First-principles data

* Mg2Zn in No. 139: r²SCAN mean imaginary relative permittivity ε″ due to interband transitions in the 800–2500 nm range 45.8, average C_abs/V of a small sphere in water (λ = 700–1350 nm) 1.6 μm² per μm³, average C_abs/V of a small sphere in water (λ = 400–700 nm) 5.4 μm² per μm³
* sodium tetrachloropalladate(II) in No. 123: r²SCAN+rVV10 lowest optic-mode frequency ω_opt,min -14 cm^-1, highest zone-centre phonon wavenumber with the longitudinal-optical (LO) correction 355 cm^-1
* Ti2WC2N in P-3m1: r²SCAN calculated density 8.81 g/cm^3, energy relative to competing phases 80 meV atom⁻¹, cohesive energy 7.20 eV per atom, D(EF) 0.37 per eV per atom
* AuSH in Aem2: r²SCAN+D4 volume 18.1 Å^3/atom
* silver diphosphide in No. 14: HSE computed band-gap energy 1.16 eV
* K2Sr2N in No. 166: r²SCAN+rVV10 calculated density 2.16 g/cm^3, cohesive energy 2.46 eV per atom, D(EF) 0.457 per eV per atom
* Li2Ni12P7 in No. 174: r²SCAN volume 11.6 Å^3/atom [observed: volume = 12.07 Å³/atom (diffraction)]
* Na2ThTeO6 in R-3: r²SCAN volume 13.7 Å^3/atom
* MgZn2N2 in No. 164: HSE E_f -0.20 eV per atom
* LiBiSb in No. 216: LDA E_f -0.23 eV per atom
* LiMg2Pt in No. 225: r²SCAN α_sol (flat surface) 24 %, localised surface plasmon Q factor (−ε1/ε2) for 633 nm light 1.90, optical reflectance for 633 nm light 79 %, visible light transmittance of a film 10 nm thick 42 %, ΔR between polarizations at 633 nm 0 points, median-to-maximum ratio of the plasma frequencies along the three principal axes 1
* MoZnAl2 in No. 139: r²SCAN volume 14.6 Å^3/atom
* LaAsO in P21/m: r²SCAN+rVV10 volume 21.6 Å^3/atom
* KBaIrH6 in No. 129: r²SCAN net magnetic moment μ 0.00 Bohr magnetons per atom
* RbAcSiSe4 in P21/m: r²SCAN+rVV10 calculated density 5.07 g/cm^3, energy relative to competing phases -54 meV atom⁻¹, cohesive energy 4.43 eV per atom
* Fe2Al in No. 139: r²SCAN calculated density 6.19 g/cm^3, energy relative to competing phases 27 meV atom⁻¹, cohesive energy 4.51 eV per atom, D(EF) 0.41 per eV per atom
* La3Ge6N11 in No. 100: HSE computed minimum direct energy gap 4.28 eV
* BaPdF6 in R-3: r²SCAN net magnetic moment μ 0.00 Bohr magnetons per atom
* Ti2PNCl2 in No. 164: r²SCAN energy width of the hyperbolic regime 0.45 eV, C*ab 5, L* 62, CIE a* -1, CIE b* 5, smallest principal value of ħω_p 0.11 eV
* Tl4InBrCl4 in No. 166: r²SCAN+rVV10 computed band-gap energy 2.04 eV
* Ba2TiSnO6 in No. 225, temperature: 300: Boltzmann equation in PET-MAD, on a structure that the potential relaxed and DFT didn't fractional contribution of the wave-like channel to κph at T = 300 K from the BTE using a machine-learning potential (MLP) 6 %, four-phonon scattering rate normalized to the total rate for heat-carrying phonons at 300 K (BTE with MLP force constants) 6 %, phonon mean free path at 50% cumulative lattice thermal conductivity at 300 K (BTE, machine-learning potential) 24.5 nm
* antiperovskite La3SnN: r²SCAN+rVV10 net magnetic moment μ 0.00 Bohr magnetons per atom
* scheelite-type sodium pertechnetate in No. 88: r²SCAN calculated density 3.74 g/cm^3, energy relative to competing phases -143 meV atom⁻¹, cohesive energy 4.89 eV per atom
* ZnSnTeO6 in P312: GGA-PBE calculated density 6.14 g/cm^3, energy relative to competing phases 46 meV atom⁻¹, cohesive energy 4.02 eV per atom